Crystal, Space group, System, Functional, Remark, Result, observed
Ni5Sn, Cmmm, -, PBEsol, -, minimum optical phonon frequency ω_min at the Γ point (imaginary modes negative) 138.9 cm-1, -
stannite Cu2CdSiTe4, I-42m, "Ta_Cd defect, Ta doping level: 20%", PBEsol, -, theoretical largest spacing between adjacent energy levels near the Fermi level 0.261 eV; theoretical E_LUMO − E_HOMO 0.000 eV, -
Mg2ZnTe3, Cc, "(010)-oriented surface, film thickness 6.7 Å", rev-vdW-DF2, -, VBM depth below vacuum 5.80 eV, -
Ti2TaMo3, -, "thin film exposing the (110) face, about 9 Å thick, with zirconium in place of the outermost titanium", PBEsol, -, nearest-neighbor distance averaged over all atoms 2.646 angstrom; thickness excluding van der Waals radii 7.090 angstrom; minimum distance d_min from a substitution site to any atom in the rest of the slab 2.777 angstrom, -
BaLaPd2P2, C2/m, -, r2SCAN, -, a 7.359 angstrom; lattice constant b 4.239 angstrom; lattice parameter c 8.742 angstrom; density 6.710 g/cc; nearest-neighbor distance averaged over all atoms 2.721 angstrom; mean nearest-neighbour (NN) distance of barium for a coordination number of 12 3.399 angstrom, -
SnSiO4, Cmmm, "(010)-oriented surface, film thickness 9.7 Å", rigid-ion Morse (force field), -, surface energy per unit area 2.02 J m-2, -
Au2AgZn, P4/mmm, "(110)-oriented surface, film thickness 10.4 Å", HSE12s, doubtful: it includes the strain energy of another functional's geometry, surface energy per unit area 0.86 J m-2, -
MnAgAl2, P4/mmm, "(110)-oriented surface, film thickness 9.8 Å", r2SCAN, -, net magnetization 0.80 μ_B/atom, -
Ba3Ga2, P4/mbm, -, GAM, -, density of states within about 0.4 eV of the Fermi energy 1.340 states/eV per atom, -
Cd2CuP2O8, P-1, -, HISS, -, theoretical band-gap energy 5.04 eV, -
ScSe, P6_3/mmc, -, PBEsol, -, density of states within about 0.4 eV of the Fermi energy 0.472 states/eV per atom, -
FeIr2Pd, R-3m, -, SevenNet-l3i5 (machine-learned potential), -, minimum optical phonon frequency ω_min at the Γ point (imaginary modes negative) 48.98 cm-1, -
ZrTaCoSi2, I-4m2, "Pt_Co defect, 1 in every 5 substituted", PBEsol, -, a 3.796 angstrom; lattice parameter c 10.92 angstrom; average of the 8 shortest interatomic distances from the doping site 2.667 angstrom; lattice volume change on a per-atom basis 1.378 %, -
BaB2SnO6, R-3, "V substituting for Sn, 1 in 4", revTPSS, doubtful: it includes the strain energy of another functional's geometry, substitution energy -1.07 eV, -
Li2TeCl6, P-31m, -, vdW-DF-cx, -, me* 1.13 m₀, -
AgGaS2, Pmn2_1, "(100)-oriented surface, film thickness 5.8 Å", MGGAC, -, VBM depth below vacuum 6.24 eV, -
Cd4Zn4SSe7, P3m1, "F_i⁰ defect, 48-atom host supercell", HSE06, doubtful, total spin moment per cell 0.000 Bohr magnetons; maximum atom-resolved spin moment 0.043 Bohr magnetons, -
AgSbSe, Pnma, "(010)-oriented surface, film thickness 10.7 Å", PET-OMAD-S+D3(BJ) (machine-learned potential), -, surface energy per unit area 0.62 J m-2, -
Ca2PtP, Amm2, -, PBEsol, without LO-TO splitting, highest phonon wavenumber at q = 0 (without LO–TO splitting) 322 cm-1, -
Na3Li2SbO5, Cm, -, SCAN, -, theoretical band-gap energy 2.74 eV, -
MgRuNiGa, F-43m, "(110) surface, 8.4 Å film", r²SCAN+rVV10, -, vacuum work function 4.27 eV, -
Pt5Al, Cmmm, "(010)-oriented surface, film thickness 17.5 Å", HSE06, -, vacuum work function 5.47 eV, -
MgCdZn6S8, P-42m, "In_Zn defect (site 1 of 3), 1 in every 12 substituted", PBEsol, -, substitution energy 1.62 eV, -
PtNi3GeSi3, R3, "V_Ge⁰ defect, 32-site supercell, all Δμ = 0 relative to the elemental phases", r²SCAN+SOC, doubtful: it includes the strain energy of another functional's geometry, energy of formation -1.52 eV, -
Fe13Co2Pt, P4/mmm, "Ni_Fe defect (site 4 of 4), Ni doping level: 3.85%", PBEsol+DMFT, -, largest screened d-shell local moment in the paramagnetic phase 2.276 Bohr magnetons; instantaneous d-shell moment (maximum over sites) 2.604 Bohr magnetons, -
Zn2CdHgTe2Se2, C2, -, PBEsol+D3, doubtful: it includes the strain energy of another functional's geometry, heat of formation -0.30 eV atom⁻¹, -
Ba3NiSb2O9, P-3m1, "V_O⁰ defect (next to 1 Ni and 1 Sb), 30-atom host supercell", r²SCAN+rVV10, -, total spin moment per cell 4 Bohr magnetons; maximum atom-resolved spin moment 1.702 Bohr magnetons, -
Ca2ZnNAs, P2_1/m, "(100)-oriented surface, film thickness 6.3 Å", SevenNet-0 (machine-learned potential), -, surface energy per unit area 0.56 J m-2, -
PtTeCl2, P2_1/m, "Se_Cl defect (1-fold site), 1 in every 16 substituted", r2SCAN, -, total spin moment per cell 1 Bohr magnetons; maximum atom-resolved spin moment 0.414 Bohr magnetons, -
ZnCN2, I-42d, -, PBEsol, -, cell volume per atom 13.0 Å^3/atom, "volume = 13.16 Å³/atom (293 K, diffraction)"
NbWPtAl3, R3m, -, MACE-MPA-0 (machine-learned potential), -, bulk modulus B0 195 GPa, -
InB5P3As3, Cm, "V_As⁰ defect (next to 4 B), 36-atom host supercell", HSE06, -, density of states within about 0.4 eV of the Fermi energy 0.136 states/eV per atom, -